C18H20CuN2O4 (P-1) by r2SCAN+rVV10 => pressure derivative of the band gap -39.8 meV/GPa, calculated volume deformation potential of the band gap a_V 0.50 eV, calculated change in the smallest direct energy gap per unit volumetric strain 0.45 eV, bulk modulus under hydrostatic loading 12.7 GPa
CuMn5Te8 (F-43m) by r2SCAN+rVV10 => magnetic moment per atom 1.43 μB per atom
Pr4Ga2O9 (P21/c) by r2SCAN meta-GGA => shortest Ga–O distance 1.81 Å, shortest Pr–O distance 2.34 Å
intermetallic LaYNiPt (Amm2) by r2SCAN meta-GGA => unscreened Drude plasma energy 4.35 eV, lowest of the three principal unscreened plasma energies 3.52 eV, lowest-energy plasmon 11.77 eV, plasmonic quality factor −ε_1/ε_2 at 633 nm 0.05, solar absorptance of an opaque sample 43 %, visible light transmittance of a 10 nm film 27 %
HgTcO4F (C2/m) by r2SCAN+rVV10 shifted to the HSE06 gap => index of refraction at 589 nm for light polarized perpendicular to the ab-plane 2.02, refractive index at 589 nm for light polarized along b 2.05, n (E ∥ a, λ = 589 nm) 2.09
intermetallic YGa5Al (P4/mmm) by r2SCAN meta-GGA => mean imaginary part of the interband dielectric function from 800 to 2500 nm 56
intermetallic Mg3Ag3Sn (P63/m) by r2SCAN meta-GGA => shortest Mg–Ag distance 2.83 Å, shortest Mg–Sn distance 3.05 Å
NiCr3P6Te2O24 (P1) by r2SCAN+U => saturation magnetisation μ_0M_s 0.052 T
Ce2HS2F (P-6m2) by r2SCAN meta-GGA => electron effective mass in the ab plane 4.5 mₑ, electron effective mass along c 1.5 mₑ
BaCu4F12 (Im-3m) by r2SCAN meta-GGA => real permittivity ε′ at 633 nm 1.7, Im(ε) at 633 nm 2.4
CeYZn2As2O2 (P4mm) by r2SCAN meta-GGA => local magnetic moment on Ce 0.89 μB
intermetallic Zn2Ga3Al2 (Immm) by r2SCAN meta-GGA => main component V_zz of the EFG tensor at Zn -3.26 ×10²¹ V/m², EFG asymmetry parameter η at the Zn site 0.11, Zn quadrupolar coupling constant C_Q (absolute value) 9.63 MHz, highest Zn NQR frequency 2.88 MHz, main component V_zz of the EFG tensor at Al 0.40 ×10²¹ V/m², EFG asymmetry parameter η at the Al site 0.32
Cs2(SeH)I (P21/m) by r2SCAN+rVV10 => avg. Bader charge (Cs) 0.80 e, avg. Bader charge (H) -0.15 e, avg. Bader charge (Se) -0.68 e, avg. Bader charge (I) -0.78 e
thallium copper plutonium oxide (Tl2CuPu3O12) (C2/m) by r2SCAN shifted to the HSE06 gap => calculated blueshift of the absorption onset from the bandgap 0.00 eV, energy at which direct absorption first reaches 10 per micrometre 2.79 eV, absorption coefficient at 589 nm from direct transitions 0.00 per μm, ideal PCE at 0.5 μm absorber thickness (direct transitions only) 15.0 %
LaMg9Rh2 (I41/amd) by r2SCAN meta-GGA => ω_p 2.72 eV, rms band velocity at the Fermi level 3.54 ×10⁵ m/s, resistivity–mean free path product (ρλ) 25.2 ×10⁻¹⁶ Ω m², lowest Drude plasma frequency 2.70 eV, max. plasma freq. 2.77 eV, electrical resistivity times electron mean free path (ρ·λ) for transport along the best axis 24.9 ×10⁻¹⁶ Ω m²
lithium praseodymium tungsten oxide (LiPrW2O8) (P-1) by r2SCAN meta-GGA => V/N 13.2 Å³ per atom [measured: volume 12.93 Å³/atom (diffraction)]
intermetallic Nb5W4Al (P4/mmm) by r2SCAN meta-GGA => G 79.1 GPa, modulus of elasticity in tension 212 GPa, Poisson ratio 0.34, crystal density 12.1 g/cm³, bulk modulus under hydrostatic loading 218 GPa, universal anisotropic index 0.14
manganese iron gold nitride (Mn2FeAuN) (P4/mmm) by r2SCAN meta-GGA => Bader volume averaged over Mn sites 10.1 Å^3, Bader volume averaged over Fe sites 10.6 Å^3, Bader volume averaged over Au sites 22.2 Å^3, Bader volume averaged over N sites 9.5 Å^3
bismuth vanadium oxide (Bi4V2O11) (P2/c) by r2SCAN meta-GGA => main component V_zz of the EFG tensor at V -4.13 ×10²¹ V/m², EFG asymmetry parameter η at the V site 0.31, V quadrupolar coupling constant C_Q (absolute value) 5.19 MHz, highest V NQR frequency 1.10 MHz
hafnium rhodium palladium boride (Hf2Rh4Pd2B) (I4/mmm) by r2SCAN meta-GGA => ω_p 3.10 eV, rms band velocity at the Fermi level 3.06 ×10⁵ m/s, resistivity–mean free path product (ρλ) 18.9 ×10⁻¹⁶ Ω m², lowest Drude plasma frequency 2.86 eV, max. plasma freq. 3.21 eV, electrical resistivity times electron mean free path (ρ·λ) for transport along the best axis 16.9 ×10⁻¹⁶ Ω m²
Y2RuAl3 (R-3m) by r2SCAN meta-GGA => absorption cross section per particle volume (C_abs/V) for a small sphere immersed in water, 400 to 700 nm 18 μm²/μm³, absorption cross section per particle volume (C_abs/V) for a small sphere immersed in water, 700 to 1350 nm 5.8 μm²/μm³
intermetallic AgZnGa (I4mm) by r2SCAN meta-GGA => formation energy 0.04 eV per atom
strontium magnesium silver germanide (Sr2MgAg4Ge3) (P-4m2) by r2SCAN meta-GGA => energy width ΔE of the hyperbolic window 0.00 eV, mean imaginary part of the interband dielectric function from 800 to 2500 nm 30
intermetallic Ca2PdAu3Ga4 (P-4m2) by r2SCAN meta-GGA => avg. Bader charge (Ca) 1.46 e, avg. Bader charge (Pd) -0.64 e, avg. Bader charge (Au) -1.20 e, avg. Bader charge (Ga) 0.33 e